crystal	space group	case	experiment	theory	remark	result
tin tungsten telluride (SnWTe8)	P422, no. 89	on the lattice of TiWTe8	-	r2SCAN	-	DOS near E_F (about ±0.2 eV) 0.681 states/eV per atom
hafnium zinc germanide (HfZn2Ge)	P4/mmm, no. 123	-	-	LDA	-	average volume per atom 15 A^3/atom
titanium oxide (TiO2)	Fd-3m, no. 227	-2.25% biaxial strain in the (110) plane, other dimensions held	unstrained TiO2 (anatase, I41/amd): smallest direct gap = 3.5 eV	PBEsol	-	calculated E_g^dir 3.460 eV
In4PAs2Sb	Cm, no. 8	-	-	PBE	-	average volume per atom 31 A^3/atom
Pt3S4Se2	P-3m1, no. 164	-1.5% biaxial strain in the (0001) plane	-	HSEsol	doubtful: it includes the strain energy of another functional's geometry	strain energy -15.56 meV atom⁻¹
AuBe5-type ZrNi5	F-43m	+1.2% biaxial strain in the (111) plane	-	PBE	doubtful	magnetization M 0.1 Bohr magnetons per atom
Sr2SO	P4/mmm, no. 123	-	-	r²SCAN+rVV10	-	average volume per atom 23 A^3/atom
Cd3Zn3Se2Te4	P3m1, no. 156	+1% uniaxial strain along [1-100]	-	HSE06@PBE	-	calculated bandgap 0.8 eV
Ba3TaTi2O9	P4/mmm	-1.5% uniaxial strain along [100]	-	SevenNet-l3i5 (machine-learned potential)	-	strain energy 2.255 meV atom⁻¹; σ (uniaxial, tension positive) -3.616 GPa
NaHTeO4	P21/c, no. 14	-	-	HSE06@PBE	-	calculated E_g^dir 4.288 eV
lithium calcium manganese oxide (Li2CaMn3O8)	R-3m, no. 166	-	-	SevenNet-l3i5 (machine-learned potential)	-	B_0 80 GPa
rutile-type SiO2	-	-	optical gap = 8.75 eV (single crystal, 290 K, optical absorption threshold)	PBEsol	-	calculated E_g^dir 5.354 eV